DFT results

At the GLLB-SC level, AlInGa2O6 (space group No. 164) (-0.5% equibiaxial strain in (0001)) shows a calculated smallest direct gap of 4.443 eV.

At the GW (G0W0@PBE) level, Na2SrSnO4 (space group No. 187) shows a calculated smallest direct gap of 2.632 eV.

At the DFT (LDA) level, Mo2SeTe3 (space group No. 156) (under biaxial strain of +1% in the (0001) plane, other dimensions fixed) shows a calculated smallest direct gap of 0.740 eV.

At the HSEsol level, cuprite Cu2O shows a calculated smallest direct gap of 2.022 eV. In experiments on it, the band gap is 2.2 eV (direct).

At the DFT-PBEsol level, BaCaYNbO6 (space group F-43m) shows a calculated smallest direct gap of 2.911 eV.

At the GLLB-SC level, 2H-SiC (uniaxial [1-100] strain of -2%) shows a calculated smallest direct gap of 5.399 eV. Measurements on unstrained SiC (cubic, F-43m) find a smallest direct gap of 6.0 eV (300 K).

At the DFT-PBEsol level, Mg3ZnO4 (space group No. 221) (+1.6% equibiaxial strain in (001)) shows a calculated smallest direct gap of 2.944 eV.

According to HSE06@PBE, In2GaSe3 (space group No. 12) (-4.5% equibiaxial strain in (001)) has a calculated smallest direct gap of 2.117 eV.

According to HSE06@PBE, Zr3Si3N8 (space group P-6) has a calculated smallest direct gap of 3.351 eV.

At the DFT (LDA) level, InGaSSe (space group No. 8) shows a calculated smallest direct gap of 1.302 eV.

At the hybrid DFT (HSE06) level, Si5Ge7 (space group No. 5) shows a calculated smallest direct gap of 1.498 eV.

At the PBEsol+D3(BJ) level, rock-salt KBr (space group Fm-3m) (at 4 GPa) shows a calculated smallest direct gap of 4.614 eV. Experimentally, KBr (Fm-3m) at ambient pressure has a band gap of 7.4 eV.

At the HSE06@PBE level, GeSn5N8 (space group No. 6) shows a calculated smallest direct gap of 1.426 eV.

According to TPSS, M'-LuTaO4 (space group P2/c) (at 5 GPa) has a calculated smallest direct gap of 4.392 eV.

According to GLLB-SC, TaO2F (space group P42/mmc) (-1.6% biaxial strain in the (100) plane) has a calculated smallest direct gap of 4.910 eV. When unstrained TaO2F (perovskite-type with empty A site, Pm-3m) is measured, the band gap is 4.1 eV (powder, diffuse reflectance).

According to PBE+D3(BJ), BiSb3Se3Te3 (space group No. 160) (uniaxial [100] strain of +0.8%) has a calculated smallest direct gap of 0.190 eV.

At the HSE06@PBE level, PbZnNCl (space group No. 156) (+3% equibiaxial strain in (0001)) shows a calculated smallest direct gap of 2.694 eV.

According to MS2, MgAl2ZrO6 (space group No. 155) has a calculated smallest direct gap of 4.019 eV.

According to r²SCANh, GeSiO4 (space group No. 69) (12 GPa) has a calculated smallest direct gap of 5.926 eV.

According to GW (G0W0@PBE), wurtzite AlAs (space group P63mc) has a calculated smallest direct gap of 2.556 eV. Experiment gives AlAs (F-43m) a smallest direct gap of 2.9 eV (300 K).

According to DFT-PBE, an isolated sheet of SnScSbTe4 has a calculated smallest direct gap of 0.600 eV.

According to DFT (LDA), Na2TaNbO6 (space group No. 123) (uniaxial [110] strain of +1.2%) has a calculated smallest direct gap of 2.039 eV.

According to WC, MgCdSn2O6 (space group No. 146) has a calculated smallest direct gap of 1.616 eV.

According to HSE06@PBE, ZrSnS4 (space group P-3m1) has a calculated smallest direct gap of 2.497 eV.

According to WC, Te3MoO12 (space group No. 148) (+1% equibiaxial strain in (0001)) has a calculated smallest direct gap of 1.621 eV.

According to hybrid DFT (HSE06), Pb2Sn8Se5Te5 (space group Cm) (-1.6% biaxial strain in the (001) plane) has a calculated smallest direct gap of 0.270 eV.

At the PBE0 level, alpha-cristobalite SiO2 (space group P43212) shows a calculated smallest direct gap of 8.063 eV. Experiment gives SiO2 (P42/mnm) an optical gap of 8.75 eV (single crystal, 290 K, optical absorption threshold).

At the DFT (LDA) level, YIn2AlN4 (space group I4/mmm) (at 2 GPa) shows a calculated smallest direct gap of 0.466 eV.

At the HSE06@PBE level, Al2PAs (space group No. 160) (8 GPa) shows a calculated smallest direct gap of 2.929 eV.

According to DFT-PBE, YScInN3 (space group No. 44) (under biaxial strain of -2.4% in the (001) plane, other dimensions fixed) has a calculated smallest direct gap of 1.326 eV.

According to HSE06@PBE, Li2PbMgP2O8 (space group No. 147) has a calculated smallest direct gap of 6.466 eV.

According to PBE0, PbSiAs2 (space group R3m) (at 1.5 GPa) (remark: doubtful: the step to a band edge, which was taken from another method's bands, may not hold here) has a calculated smallest direct gap of 1.355 eV.